{"formula": "orthorhombic Tl2BiF5", "sg": "Cmcm, #63", "xc": "HSE06 hybrid DFT", "theoretical electronic band gap [eV]": 4.53}
{"formula": "orthorhombic BaAgO2(NO3)", "sg": "C222_1, #20", "xc": "r2SCAN+rVV10", "mean atomic volume [Å^3/atom]": 15.1}
{"formula": "CsIBr", "sg": "I4/mmm", "xc": "HSE06 hybrid DFT", "theoretical direct band gap [eV]": 2.92}
{"formula": "Li2SiAs2", "sg": "Fdd2", "xc": "r2SCAN meta-GGA", "crystallographic density Dx [g/cc]": 3.27, "E_hull (compound itself excluded from the hull) [meV atom⁻¹]": -7, "cohesive energy [eV/atom]": 3.21}
{"formula": "Ag2Hg3S4", "sg": "Pban", "xc": "r2SCAN+rVV10", "G [GPa]": 7, "Young's modulus (Y) [GPa]": 19}
{"formula": "Sc3CSb", "sg": "Pm-3m", "xc": "r2SCAN meta-GGA", "magnetization M [μ_B/atom]": 0.00}
{"formula": "LiCoF4", "sg": "I41md", "lab value": "LiCoF4 (P21/c): volume 10.65 Å³/atom (diffraction)", "xc": "r2SCAN+U", "mean atomic volume [Å^3/atom]": 10.5}
{"formula": "trigonal Cs2TeF6", "sg": "P-3m1, #164", "xc": "HSE06 hybrid DFT", "theoretical electronic band gap [eV]": 5.12}
{"formula": "monoclinic BrCl3", "sg": "C2/m, #12", "xc": "r2SCAN+rVV10", "mean atomic volume [Å^3/atom]": 27.2}
{"formula": "tetragonal LiMg2GaS4", "sg": "I-42m, #121", "xc": "HSE06 hybrid DFT", "theoretical direct band gap [eV]": 4.37}
{"formula": "hexagonal TiFe6Ge6", "sg": "P6/mmm, #191", "xc": "r2SCAN meta-GGA", "crystallographic density Dx [g/cc]": 7.70, "E_hull (compound itself excluded from the hull) [meV atom⁻¹]": 3, "cohesive energy [eV/atom]": 4.45, "electronic density of states at the Fermi level N(EF) [per eV per atom]": 0.16}
{"formula": "FeSb2O6", "sg": "P42/mnm", "xc": "r2SCAN+U", "crystallographic density Dx [g/cc]": 6.36, "E_hull (compound itself excluded from the hull) [meV atom⁻¹]": -18, "electronic density of states at the Fermi level N(EF) [per eV per atom]": 0.02}
{"formula": "LiScSi2O6 pyroxene", "sg": "C2/c, #15", "xc": "DFT (PBE)", "magnetization M [μ_B/atom]": 0.00}
{"formula": "orthorhombic Rb2NpF6", "sg": "Cmcm, #63", "xc": "r2SCAN meta-GGA", "maximum local magnetic moment [μ_B]": 2.58, "saturation magnetic polarisation Js [T]": 0.00, "lowest energy among non-FM spin configurations, referenced to FM [meV per magnetic atom]": -2}
{"formula": "monoclinic CsLiPtSe3", "sg": "P2_1/m, #11", "xc": "vdW-DF-cx", "theoretical direct band gap [eV]": 0.75}
{"formula": "monoclinic PbYCl5", "sg": "Cc, #9", "xc": "r2SCAN+rVV10", "mean atomic volume [Å^3/atom]": 24.2}